Calculated properties

We ran r²SCAN+D3(BJ) on sulfur incorporated on the arsenic sublattice in As1 Cl2 P1 Sn2 (Pm, #6) (x_S = 12.5%) and found that its unit cell dimension a is 6.373 Å, its b lattice parameter is 4.030 Å, its unit-cell parameter c is 6.917 Å, its average distance from the impurity site to the 3 nearest atoms is 2.544 Å and its relative change in volume per atom is 0.372 %.
Experimentally, InGaZnO4 (R-3m) has a density of 6.1 g/cm³ (single crystal, epitaxial film, X-ray reflectivity). When InGaZnO4 (R3m) is calculated with LDA, the unit cell dimension a is 3.286 Å, the unit-cell parameter c is 25.54 Å, the theoretical density is 6.549 g/cm³, the average nearest-neighbor distance ⟨d_NN⟩ is 1.965 Å and the minimum distance between any two atoms is 1.897 Å.
We ran r2SCAN on Hf substituting for Ti (site 3 of 3) in Ti5NbRu6 (I4/mmm) (20% Hf) and found that its unit cell dimension a is 4.401 Å, its unit-cell parameter c is 18.67 Å, its average distance from the impurity site to the 8 nearest atoms is 2.734 Å and its relative change in volume per atom is 2.574 %.
We ran PBE on phosphorus incorporated on the nitrogen sublattice (site 2 of 6) in Hf3 N6 Nb2 Zr1 (P3m1, #156) (1-in-18 replacement) and found that its unit cell dimension a is 3.223 Å, its unit-cell parameter c is 15.72 Å, its average distance from the impurity site to the 6 nearest atoms is 2.447 Å and its relative change in volume per atom is 2.963 %.
When In3PAsSb (Cm) is calculated with r2SCAN, the unit cell dimension a is 14.51 Å, the b lattice parameter is 4.376 Å, the unit-cell parameter c is 6.180 Å, the theoretical density is 5.353 g/cm³, the average nearest-neighbor distance ⟨d_NN⟩ is 2.622 Å and the ∠(a, c) of the conventional cell is 115.2 degrees.
When Pb substituting for Sb (next to 2 Se and 4 Te) in BiSb3Se3Te3 (P1) (1 in 9) is calculated with PBE+D3(BJ), the unit cell dimension a is 4.201 Å, the b lattice parameter is 7.203 Å, the unit-cell parameter c is 10.06 Å, the average distance from the impurity site to the 6 nearest atoms is 3.138 Å and the relative change in volume per atom is -0.341 %.
In experiments on Pt1 Si1 Zr1 (Pnma), a = 6.597, b = 3.902, c = 7.54 Å (295 K, diffraction, on the paper's own axes). When Pt1 Si1 Zr1 (Pnma, #62) is calculated with PBE, the unit cell dimension a is 6.642 Å, the b lattice parameter is 3.925 Å and the unit-cell parameter c is 7.603 Å.
We ran PBE on germanium incorporated on the antimony sublattice in ordered AlSb0.75P0.25 (P-43m, #215) (1-in-12 replacement) and found that its unit cell dimension a is 6.016 Å, its average distance from the impurity site to the 4 nearest atoms is 2.490 Å and its relative change in volume per atom is -1.375 %.
We ran PBE on Ge3 Ti3 V2 (P6_3/mcm, #193) and found that its unit cell dimension a is 7.465 Å and its unit-cell parameter c is 5.056 Å.
Experiment gives NiSi (Pnma) a = 5.182, b = 3.334, c = 5.619 Å (powder X-ray diffraction, on the paper's own axes). We ran PBE on MnP-type nickel monosilicide (Pnma, #62) and found that its unit cell dimension a is 5.158 Å, its b lattice parameter is 3.384 Å and its unit-cell parameter c is 5.599 Å.
We ran PBE on ZrTiN2 (Pmmn) and found that its unit cell dimension a is 3.131 Å, its b lattice parameter is 4.454 Å, its unit-cell parameter c is 6.264 Å, its theoretical density is 6.353 g/cm³, its average nearest-neighbor distance ⟨d_NN⟩ is 2.172 Å and its minimum distance between any two atoms is 2.132 Å.
We ran PBE+D3(BJ) on tin incorporated on the indium sublattice (site 2 of 2) in ordered In0.25Ga0.75Se (P3m1, #156) (1-in-6 replacement) and found that its unit cell dimension a is 3.843 Å, its unit-cell parameter c is 32.14 Å, its average distance from the impurity site to the 4 nearest atoms is 2.698 Å and its relative change in volume per atom is 0.310 %.
Experiment gives Ca (Fm-3m) a = 5.56 Å (fcc, X-ray diffraction) and a density of 1.55 g/cm³ (fc cubic, 293 K). When fcc calcium metal is calculated with PBEsol, the unit cell dimension a is 5.455 Å, the theoretical density is 1.640 g/cm³, the average nearest-neighbor distance ⟨d_NN⟩ is 3.857 Å and the average distance between Ca and its 12 nearest neighbours is 3.857 Å.
When antimony incorporated on the silicon sublattice (5-fold site) in Ca1 In2 Si2 (P2, #3) (1-in-12 replacement) is calculated with PBEsol, the unit cell dimension a is 4.443 Å, the b lattice parameter is 7.161 Å, the unit-cell parameter c is 4.364 Å, the average distance from the impurity site to the 5 nearest atoms is 2.931 Å and the relative change in volume per atom is 2.344 %.
We ran PBE on aluminum incorporated on the gallium sublattice in β-CoGa (1-in-16 replacement) and found that its unit cell dimension a is 2.889 Å, its average distance from the impurity site to the 8 nearest atoms is 2.502 Å and its relative change in volume per atom is -0.204 %.
We ran PBE on Bi substituting for Ge (site 5 of 6) in Ge6SiC (P3m1) (1 in 24) and found that its unit cell dimension a is 3.906 Å, its unit-cell parameter c is 12.76 Å, its average distance from the impurity site to the 4 nearest atoms is 2.661 Å and its relative change in volume per atom is 3.032 %.